{"formula": "BaAg2Sb2", "sg": "C2/m", "xc": "r2SCAN+rVV10", "formation energy [eV per atom]": -0.58}
{"formula": "spinel Y2CdSe4", "sg": "Fd-3m", "xc": "r2SCAN+rVV10", "calculated band gap [eV]": 1.05}
{"formula": "LiSn6Te2", "sg": "P-3m1", "xc": "DFT (PBEsol)", "net magnetic moment [μB per atom]": 0.00}
{"formula": "Ga₃O₁₂Sc₅", "sg": "Ia-3d", "xc": "hybrid DFT (HSE06)", "calculated least direct gap [eV]": 5.31}
{"formula": "C₂O₆PbSr", "sg": "R3m", "xc": "DFT (r2SCAN)", "formation energy [eV per atom]": -1.95}
{"formula": "CaMnP₂Zn", "sg": "P2/m", "xc": "r2SCAN, averaged at 300 K", "mean hole mass [mₑ]": 0.90}
{"formula": "ZrCoGeH", "sg": "P4/nmm", "xc": "DFT (r2SCAN)", "formation energy [eV per atom]": -0.55}
{"formula": "Li5Sn2", "sg": "R-3m", "xc": "r2SCAN, from the optical spectrum", "plasma energy of the free electrons [eV]": 4.23}
{"formula": "rhombohedral GeSe", "sg": "R3m", "xc": "r2SCAN+rVV10 with independent particles and G0W0's gap", "electronic permittivity by independent particles": 23.53}
{"formula": "Hf₂IrTc", "sg": "P4/mmm", "xc": "DFT (r2SCAN)", "volume [Å³ per atom]": 17.2}
{"formula": "RhAsS", "sg": "Pca21", "case": "temperature: 300", "xc": "Boltzmann equation in PET-MAD, on a structure that the potential relaxed and DFT didn't", "share of the lattice thermal conductivity that is tunnelling between modes at 300 K by the Boltzmann equation in a learned potential [%]": 0.0, "share of the heat-carrying phonons' scattering that is by four-phonon collisions at 300 K by the Boltzmann equation in a learned potential [%]": 2, "free path beyond which half of the heat is carried at 300 K by the Boltzmann equation in a learned potential [nm]": 130.6}
{"formula": "NaCoO₂ (sodium cobalt oxide)", "sg": "I-42d", "xc": "r2SCAN+U", "volume [Å³ per atom]": 13.3}
{"formula": "ordered Na₀.₅Li₀.₅As", "sg": "P2₁/c", "xc": "hybrid DFT (HSE06)", "calculated band gap [eV]": 1.07}
{"formula": "Ag₂As₂Sr", "sg": "I4/mmm", "xc": "r2SCAN+rVV10", "density [g/cm³]": 6.88, "energy above competing phases [meV/atom]": 43, "cohesive energy [eV/atom]": 3.41, "states at Fermi level [per eV per atom]": 0.37}
{"formula": "2H-molybdenum sulfoselenide", "sg": "P6₃mc", "xc": "hybrid DFT (HSE06)", "calculated least direct gap [eV]": 1.96}
{"formula": "Al₃La₂Zn", "sg": "R-3m", "xc": "r2SCAN+rVV10", "volume [Å³ per atom]": 21.7}
{"formula": "LuS₃Y", "sg": "Imm2", "xc": "DD-r2SCANH with spin-orbit coupling", "calculated band gap [eV]": 3.02}
{"formula": "NaPb₂Tm", "sg": "P4/mmm", "xc": "DFT (r2SCAN)", "remark": "4f moments left out", "net magnetic moment [μB per atom]": 0.00}
{"formula": "SiVZr", "sg": "P4/nmm", "xc": "DFT (r2SCAN)", "volume [Å³ per atom]": 16.3, "experiment": "volume = 16.41 Å³/atom (diffraction)"}
{"formula": "ThO₂ (thorium oxide)", "sg": "P-3m1", "xc": "hybrid DFT (HSE06)", "volume [Å³ per atom]": 23.3, "experiment": "ThO2 (Fm-3m): volume = 14.63 Å³/atom (diffraction)"}
{"formula": "Tc₂ZnZr₃", "sg": "P-3m1", "xc": "DFT (PBE)", "density [g/cm³]": 8.21, "energy above competing phases [meV/atom]": -35, "cohesive energy [eV/atom]": 5.96, "states at Fermi level [per eV per atom]": 0.48}
{"formula": "AgI₆Rb₂Rh", "sg": "Fm-3m", "xc": "r2SCAN+rVV10", "net magnetic moment [μB per atom]": 0.00}
{"formula": "TlNbO₃ (thallium metaniobate)", "sg": "C2/c", "xc": "DFT (r2SCAN)", "density-of-states mass of the electrons [mₑ]": 0.89, "electron mass in the lightest direction [mₑ]": 0.71, "electron mass in the heaviest direction [mₑ]": 0.90, "electrons' distance to the next band at their edge [eV]": 0.78, "density-of-states mass of the holes [mₑ]": 3.14, "hole mass in the lightest direction [mₑ]": 1.29}
{"formula": "Al₃MgRh₄", "sg": "P4/mmm", "xc": "DFT (PBEsol)", "formation energy [eV per atom]": -0.97}